Computed values

[PET-OMat-S (machine-learned potential)] Rb2K2HgP2 (R-3m): formation energy = -0.36 eV per atom
[DFT-PBEsol] Sn2Ge5Se7 (R-3m, No. 166), +3% (0001) biaxial strain: theoretical bandgap energy = 0.00 eV
[TASK] D022 Mn3Ga (remark: not the ground state): magnetization M = 2.49 μB/atom; vs measured: saturation moment per atom = 0.26 μB (D022)
[RS-DDH] SiO2 (I4_1/amd, No. 141), I41/amd before relaxation: theoretical direct gap Eg,dir = 10.90 eV; vs measured: SiO2 (P42/mnm): optical gap = 8.75 eV (single crystal, 290 K, optical absorption threshold)
[WC] Ba4Zn3Al (Pmm2, No. 25), +0.75% shear deformation between [100] and [001]: D(E) averaged from about 0.2 eV below to about 0.2 eV above EF = 0.698 states/eV per atom
[DFT-r2SCAN] Ta3Nb4Co6 (R-3m), +1.5% biaxial strain in the (0001) plane, other dimensions held: theoretical bandgap energy = 0.00 eV
[r2SCAN+D3(BJ)] C4H8N2S2 (C2/c, No. 15), 2 GPa: volume per atom = 8.4 Å³/atom; vs measured: C4H8N2S2 (C2/c) at ambient pressure: volume = 9.57 Å³/atom (273 K, diffraction)
[HLE16] Sc2OIBr (C2/m) (remark: doubtful: the gap is so narrow that the bands may be inverted): electron band mass = 3.35 m_e